compound & symmetry & method & K$_0$ [GPa] & expt. \\
\hline
rock-salt SnTe & Fm$\bar{3}$m & r2SCAN+rVV10 & 47 & bulk modulus 42 GPa (NaCl type, mean cation polyhedral modulus, equals crystal's by symmetry) \\
HgZnSnTe$_4$ & I$\bar{4}$ & r2SCAN+rVV10 & 29 & - \\
2H delafossite CuAlO$_2$ & - & r2SCAN+rVV10 & 192 & CuAlO2 (R-3m): bulk modulus 200 GPa (high-pressure X-ray diffraction) \\
BaSrCeO$_4$ & Pmc2$_1$ & r²SCAN & 99 & - \\